Calculated properties

formula	space group	case	theory	remark	result	experiment
SrCaTi2O6	P4mm	-	PBEsol	-	a 3.857 Å; cell parameter along the c axis 7.839 Å; crystallographic density Dx 4.550 g/cm3; average nearest-neighbor distance ⟨dNN⟩ 2.025 Å	-
NiAs-type CrSb	P63/mmc	-	RPBE	-	electronic DOS in a window of about ±0.2 eV centered on the Fermi energy 0.500 states/eV per atom; ⟨vF⟩ 4.982 10⁵ m/s; spin polarization P close to the Fermi level 36.53 %; largest on-site spin moment 3.261 μB	ordered moment 2.7 μB (hexagonal, for Cr, neutron diffraction)
perovskite CsCdF3	-	-	PBEsol	-	a 4.471 Å; crystallographic density Dx 5.617 g/cm3; average nearest-neighbor distance ⟨dNN⟩ 2.421 Å; shortest Cs–neighbor distance in the first coordination shell 3.162 Å; maximum first-shell bond length around cesium 3.162 Å	a = 4.465 Å (295 K, X-ray diffraction), density 5.639 g/cm³ (perovskite (cubic), 298 K, X-ray)
tetragonal CrTiN2	No. 123	-	SevenNet-l3i5 (machine-learned potential)	-	volume per atom 9.3 Å^3/atom	-
Cr3Si	Fm-3m	+3% biaxial strain in the (110) plane, other dimensions held	revPBE	doubtful	total magnetic moment per atom 0.50 μB/atom	-
Sn4S3SeTe4	P3m1	-	LDA	doubtful: the average over energy may be far from the value at the Fermi level itself, and can even change the other way	electronic DOS in a window of about ±0.4 eV centered on the Fermi energy 0.393 states/eV per atom	-
tetragonal InGaPAs	No. 115	+0.75% biaxial strain in the (001) plane	LAK	-	electron band mass 0.07 m₀	-
MgCdZn4O6	Cm	+3.6% shear strain between [001] and [010]	r2SCAN	-	strain-induced change in total energy 1.785 meV/atom; τ 1.277 GPa	-
K2BrI	P4/mmm	-	PBE	-	electron band mass 0.33 m₀	-
tetragonal Ba2SnPbO6	No. 123	-	MACE-MPA-0 (machine-learned potential)	-	Voigt–Reuss–Hill shear modulus 65.27 GPa; E_Hill 164.3 GPa; ν_VRH 0.258; polycrystalline longitudinal sound velocity 5.196 km s⁻¹; aggregate shear-wave velocity VS 2.966 km s⁻¹; Debye temperature from elastic constants 392.8 K	-
tetragonal ordered Ti0.75Zr0.25O2	No. 115	-	r2SCAN	doubtful	directional harmonic mean hole mass ⟨1/mh*⟩⁻¹ 1.215 m₀	-
antiperovskite CdCNi3	Pm-3m	-	PBE	-	crystallographic density Dx 8.672 g/cm3; average nearest-neighbor distance ⟨dNN⟩ 2.090 Å; a 3.861 Å; Cd-site bond length averaged over the 12 nearest neighbours 2.730 Å	a = 3.84 Å (powder)
orthorhombic AuTe2I	No. 51	+3% shear strain between [010] and [100]	PBE	doubtful	electronic DOS in a window of about ±0.2 eV centered on the Fermi energy 0.148 states/eV per atom	-
KLiTa2O6	R3	-	PBEsol	-	a 5.542 Å; cell parameter along the c axis 13.89 Å; crystallographic density Dx 6.793 g/cm3; average nearest-neighbor distance ⟨dNN⟩ 2.018 Å; shortest Ta–neighbor distance in the first coordination shell 1.919 Å; maximum first-shell bond length around tantalum 2.071 Å	-
orthorhombic TiPdSi2	No. 26	+1% biaxial strain in the (100) plane	LDA (VWN)	-	electronic DOS in a window of about ±0.2 eV centered on the Fermi energy 0.430 states/eV per atom	-
trigonal Sn2GeSiO8	No. 156	-	rigid-ion Morse (force field)	-	volume per atom 23.4 Å^3/atom	-
CdZn3Te4	P3m1	-	PBE	-	volume per atom 31.1 Å^3/atom	-
CrOF	-	isolated sheet	PBEsol	-	total magnetic moment per atom 1.00 μB/atom	-
orthorhombic ordered Hf0.5Ti0.5O2	No. 47	-	WC	-	calculated band gap 1.93 eV	Hf0.5Ti0.5O2 (orthorhombic, Pbcn): optical gap 3.42 eV (nanostructure, nanocrystalline sputtered film, allowed indirect transition, optical transmission)
trigonal TiPtSe2Te2	No. 164	at 4 GPa	rev-vdW-DF2	-	a 3.759 Å; cell parameter along the c axis 10.97 Å; crystallographic density Dx 8.120 g/cm3; average nearest-neighbor distance ⟨dNN⟩ 2.625 Å; shortest Te–neighbor distance in the first coordination shell 2.649 Å; maximum first-shell bond length around tellurium 2.649 Å	-
Nb2TiVO8	C2/m	-	PBEsol	-	total magnetic moment per atom 0.20 μB/atom	-
MgAg2In	Fm-3m	-	PBEsol	-	volume per atom 18.3 Å^3/atom	-
orthorhombic Ta2O5	No. 65	-	HSE03	-	calculated band gap 3.41 eV	Ta2O5 (phase not stated): band gap 4.2 eV (300 K)
BiI3	-	isolated sheet	PBE	-	CBM depth below vacuum 4.02 eV	-
tetragonal Sr2HfTiO6	No. 87	-	SevenNet-l3i5 (machine-learned potential)	-	lowest optical-branch frequency at the BZ center (negative for an imaginary mode) -42.66 cm⁻¹	-
β-Pt2Si	-	-	PBEsol	-	volume per atom 14.4 Å^3/atom	Pt2Si (I4/mmm): volume 15.49 Å³/atom (diffraction)
Y3Sc2In3N8	Cm	-	PBE0	-	calculated Eg (direct) 2.949 eV	-
rhombohedral CdSnPAs	No. 160	-2.4% uniaxial strain along [0001]	PBEsol	-	electronic DOS in a window of about ±0.2 eV centered on the Fermi energy 0.224 states/eV per atom; ⟨vF⟩ 3.672 10⁵ m/s; strain-induced change in total energy 3.657 meV/atom; uniaxial stress (tension positive) -1.751 GPa	-
orthorhombic YNbO4	No. 65	-	SevenNet-l3i5 (machine-learned potential)	-	lowest optical-branch frequency at the BZ center (negative for an imaginary mode) -208.3 cm⁻¹	-
monoclinic MnPSe3	No. 12	on the lattice of MnPS3	r2SCAN0	-	largest on-site spin moment 4.439 μB	unstrained MnPSe3 (R-3): ordered moment 3.6 μB (for Mn, 1.5 K, neutron powder diffraction)
orthorhombic SnGe2SiO8	No. 44	-	PBEsol	-	directional harmonic mean hole mass ⟨1/mh*⟩⁻¹ 1.315 m₀	-
Tl6TeO6	R-3	-	PBE	-	volume per atom 23.5 Å^3/atom	-